{"formula": "wurtzite-stannite Ag2HgSnS4", "expt.": "band gap 1.32 eV (wurtzite-stannite)", "xc": "HSE06", "calculated least direct gap [eV]": 1.03, "calculated band gap with spin-orbit coupling [eV]": 1.02}
{"formula": "CuAu-ordered Ga0.5Al0.5As", "xc": "r²SCANh", "calculated least direct gap [eV]": 2.06, "calculated band gap with spin-orbit coupling [eV]": 1.85, "density [g/cm³]": 4.51, "energy above competing phases [meV/atom]": 5}
{"formula": "triclinic LiAlMo2O8", "sg": "P-1", "expt.": "density 3.9 g/cm³ (single crystal)", "xc": "HSEsol", "calculated least direct gap [eV]": 5.35, "calculated band gap with spin-orbit coupling [eV]": 5.26, "density [g/cm³]": 4.02, "energy above competing phases [meV/atom]": 2}
{"formula": "orthorhombic CaGe2O3", "sg": "Pnma", "xc": "HSE06+D3", "calculated least direct gap [eV]": 3.08, "calculated band gap with spin-orbit coupling [eV]": 2.93, "density [g/cm³]": 4.17, "energy above competing phases [meV/atom]": 233}
{"formula": "monoclinic Ba2YAg5S6", "sg": "C2/m", "xc": "HSE06", "calculated least direct gap [eV]": 2.44}
{"formula": "rhombohedral HoBiO3", "sg": "R3c", "xc": "HSE06", "remark": "4f levels left out", "calculated least direct gap [eV]": 4.50}
{"formula": "trigonal ordered In0.5Ga0.5Se0.5S0.5", "sg": "P-3m1", "xc": "HSE06", "calculated least direct gap [eV]": 1.70}
{"formula": "monoclinic Zn3Ta2O8", "sg": "C2/c", "expt.": "band gap 4.5 eV (powder, UV-Vis diffuse reflectance)", "xc": "PBEsol", "calculated least direct gap [eV]": 3.62}